Simulation summary

Cd₅In₂S₈ (I4̄m2) was studied in r2SCAN, where its computed band gap equals 1.59 eV. Mn₃Co₄Pb (I4/mmm) was studied in LDA, where its computed band gap equals 0.00 eV. Mn2N (P63/mmc) (+2.4% biaxial strain in the (0001) plane) was studied in LDA, where its computed band gap equals 0.00 eV. Ac₂YTl₃Te₆ (C2/m) (+1% isotropic strain within the (010) plane) was studied in r2SCAN, where its computed band gap equals 1.48 eV. Al₄NPSb₂ (Pm) was studied in r2SCAN, where its computed band gap equals 0.00 eV. Within HSE06, GeSi₃ (Fmm2) is found to have a computed band gap of 0.69 eV. Within HISS+SOC, NbAl₃ (Pm3̄m) is found to have a computed band gap of 0.00 eV. In the lab, NbAl3 (tI8 (Al3Ti type), I4/mmm) shows a band gap of 0 eV (a metal, no gap). Within HSE12, LaNi₂Si (Pmmn) is found to have a computed band gap of 0.00 eV. Pb₂HfGeN₄ (Cm) (lattice fixed to that of Sn₂HfGeN₄) was studied in PBEsol, where its computed band gap equals 1.59 eV. Within r2SCAN+D3(BJ)+SOC, Ga2AlTe3 (C2/m) (+1.2% uniaxial strain along [010]) is found to have a computed band gap of 1.42 eV. RuNiZn₂ (P4/mmm) was studied in HSE06, where its computed band gap equals 0.00 eV. V₄WRu (Cmmm) was studied in HSEsol, where its computed band gap equals 0.00 eV. In₇PAs₄Sb₂ (R3m) was studied in HSE06, where its computed band gap equals 0.00 eV. CaPbF₆ (Fm3̄m) (at 8 GPa) was studied in GW (G₀W₀@r2SCAN), where its computed band gap equals 8.24 eV. AlTeSe (P1) was studied in LDA (remark: doubtful: the gap is so narrow that the bands may be crossed or inverted), where its computed band gap equals 0.09 eV. Within HSE06, BeZn2CdSeTe3 (Pm) is found to have a computed band gap of 1.75 eV. Within optB86b-vdW, Na₂AsPS₄ (P1) (-1% axial strain in the [001] direction) (remark: doubtful: the k-points may have missed a band edge, or a crossing of bands) is found to have a computed band gap of 1.41 eV. Within HSE12s, CaLu₃ (P6̄m2) is found to have a computed band gap of 0.00 eV. Within HSE06, CuAgSn (R-3m) is found to have a computed band gap of 0.00 eV. Within HSE06, BaCd₂P₂ (P3̄m1) is found to have a computed band gap of 1.35 eV. Experimentally, it has a band gap of 1.46 eV (powder, photoluminescence). Within HSE06, Mg₃Ti₂Ru (P4/mmm) is found to have a computed band gap of 0.00 eV. CoPdAg₂In (P3m1) (+2.4% (0001) biaxial strain, out-of-plane dimension fixed) was studied in PBEsol+SOC, where its computed band gap equals 0.00 eV. Y₂BiO₂ (I4/mmm) (+2.4% (100) biaxial strain, out-of-plane dimension fixed) was studied in HSE06, where its computed band gap equals 0.00 eV. In experiments on unstrained Y2BiO2 (I4/mmm), the band gap is 0 eV (a metal, no gap). Within r2SCAN+D3(BJ), ZrTi₂SnS₈ (P2/m) is found to have a computed band gap of 0.24 eV.